DFT results

HSE06 with independent particles, at 589 nm gives Zn3MgSe4 in No. 121 (wavelength: 589) a refractive index at 589 nm, if that lies below the direct gap, on HSE06's bands of 2.44 and a birefringence at 589 nm, if that lies below the direct gap, on HSE06's bands of 0.000.

r2SCAN+rVV10 predicts that the (001) surface of Ni3Bi2S2 in C2/m (no spin) has a surface energy of 0.4 J/m2.

Boltzmann equation in r2SCAN gives Zr2N2Se in P63/mmc a share of the lattice thermal conductivity that is tunnelling between modes at 300 K by the Boltzmann equation in r2SCAN of 0.67 %, a ratio of the lattice thermal conductivity in r2SCAN at 300 K in the best direction to that in the worst of 1.75, a lattice thermal conductivity in r2SCAN at 300 K in the worst direction of 12.2 W/(m K), a mean width of the phonons, as a share of their frequency, in r2SCAN at 300 K of 0.9 % and a mean lattice thermal conductivity at 300 K by the Boltzmann equation in r2SCAN of 18.27 W/(m K).

DFT (r2SCAN) gives Ba3In2O5F2 in I4/mmm a density of 6.29 g/cm³, an energy above competing phases of 10 meV/atom and a cohesive energy of 5.03 eV/atom.

DFT (r2SCAN) predicts that Co5Mn6Ge in No. 156 has a bulk modulus of 155 GPa.

DFT (r2SCAN) gives Zn3Ni2Sc3 in No. 63 a shear modulus of 20 GPa and a Young's modulus of 55 GPa.

DFT (r2SCAN) gives rock-salt scandium monocarbide in No. 225 a logarithmic mean energy of the phonons that couple in r2SCAN of 39.8 meV, a London penetration depth without defects in r2SCAN of 35 nm, a coherence length without defects in r2SCAN of 75 nm, a spread of the superconducting gap over the Fermi surface in r2SCAN of 57 % and a product of λ and the phonons' mean square energy in r2SCAN of 1172 meV².

r2SCAN, with a whole hole gives β-chromium phosphate a cross-section at the first peak of the O K edge with a whole hole of 0.496 Mb, a first peak of the O K edge with a whole hole of 532.78 eV, a first inflection of the O K edge with a whole hole of 531.8 eV and a tallest peak of the O K edge with a whole hole of 537.0 eV.

an optimally tuned hybrid (PBE-based) gives SrSHBr in No. 186 a tuned share of exact exchange at short range of 41.5 % and a spread of the Wannier function that it's tuned on of 2.05 Å².

revTPSS predicts that CuMg4La in No. 189 has an energy of formation of -0.1 eV/atom.

a model fitted to full electron-phonon transport (PBEsol, on bands fitted to HSE06's) predicts that chalcopyrite NaPN2 in No. 122 has a best power factor with holes, as a mean over directions, by a model fitted to full matrix elements of 15 μW/(cm K²).

HSE06, harmonic predicts that Mg2BiO4 in No. 227 has a zero-point energy by HSE06 of 61.5 meV per atom, a lowest phonon among the waves that double the cell (negative if imaginary) by HSE06 of 67 cm⁻¹ and a highest phonon by HSE06 of 636 cm⁻¹.

r2SCAN+rVV10 predicts that Ga4AsP3 in No. 38 has an energy of formation of -0.5 eV/atom.

DFT (r2SCAN) gives Ca6N3I2Cl in No. 164 a density of 3.68 g/cm³, an energy above competing phases of 9 meV/atom and a cohesive energy of 4.08 eV/atom.

AMSET without the carriers' screening of phonons (r2SCAN's bands fitted to HSE06's, with spin-orbit coupling) gives Rb2As3 in No. 69 a mobility of electrons at 600 K by AMSET of 2 cm²/(V s), a peak power factor with electrons at 600 K by AMSET of 4.5 μW/(cm K²), a Seebeck coefficient with 10¹⁹ electrons per cm³ at 600 K by AMSET of -508 μV/K, a peak figure of merit with electrons at 600 K for an assumed lattice of 0.23, a mobility of electrons at 600 K by AMSET along the second-best axis of 2 cm²/(V s) and a rate at which polar phonons scatter electrons in the pure crystal at 600 K of 454.2 per ps.

r2SCANh gives hexagonal barium titanate (remark: without LO-TO splitting) a top optical phonon of 793 cm-1. Measurements on BaTiO3 (P4mm) find a highest zone-centre phonon of 519 cm⁻¹ (polycrystal, Raman).